crystal	space group	system	method	remark	result	experimental value
InAlSb2	P-4m2	-	PBEsol	-	density 5.025 g/cm³; mean distance to the nearest neighbour 2.716 Å; lattice constant a 4.487 Å; lattice constant c 6.323 Å; shortest distance from In to another atom 2.805 Å	-
hexagonal WMo3S8	P-6m2	-2.4% biaxial strain in (0001), no Poisson relaxation	HSE06@PBE	-	calculated band gap 1.4 eV	-
trigonal Pb6O	P-31c	(0001) in-plane biaxial strain of -3%	TPSS	-	volume 26 Å³ per atom	-
rhombohedral InAlO3	R32	uniaxial ε_[0001] = +2.25%, ε_⊥ = 0	optB88-vdW	-	energy relative to the unstrained cell 4.871 meV/atom; uniaxial stress, positive in tension 6.202 GPa	-
orthorhombic InPO4	Pnma	-	r2SCAN	-	volume 12 Å³ per atom	InPO4 (Cmcm): volume 11.75 Å³/atom (diffraction)
cubic Ce	Fm-3m	initialized in the C2/m phase	SCAN	doubtful: it includes the strain energy of another functional's geometry	energy relative to the fcc structure 4.41 meV/atom	-
rhombohedral AgAlTe2	R-3m	-	PBE	-	formation energy -0.2 eV per atom	-
tetragonal Sr2SnGeF8	P4mm	-	HSE06@PBE	-	calculated smallest direct gap 4.608 eV	-
ScBN2	I41/amd	at 5 GPa	PET-OMAD-S (machine-learned potential)	-	enthalpy relative to the P3m1 structure -81.85 meV/atom	-
monoclinic Cd4SeTe3	Cm	-	RPBE	-	calculated band gap 0.6 eV	-
monoclinic Mn3NiV8O16	Cm	-	PBE+U	-	largest spin moment on one atom 4.570 μB	-
rhombohedral GaAl3O6	R3	[0001] axis strained uniaxially by -3%	WC	doubtful: it includes the strain energy of another functional's geometry	energy relative to the unstrained cell 6.149 meV/atom	-
Al4TeSeS2	P3m1	-	PBE+D3(BJ)	-	density 3.235 g/cm³; mean distance to the nearest neighbour 2.440 Å; lattice constant a 3.726 Å; lattice constant c 16.17 Å; mean distance from the Al site to its 4 nearest neighbours 2.474 Å	-
monoclinic Nb3WIr4Si4	Pm	-	PBEsol	-	volume 14 Å³ per atom	-
trigonal HgSiNBi	P3m1	-	optB88-vdW	-	bulk modulus 50 GPa	-
trigonal TiSnS4	P-3m1	(0001) in-plane biaxial strain of +2.4%	PBE+D3(BJ)	-	strain normal to the (0001) plane -1.641 %	-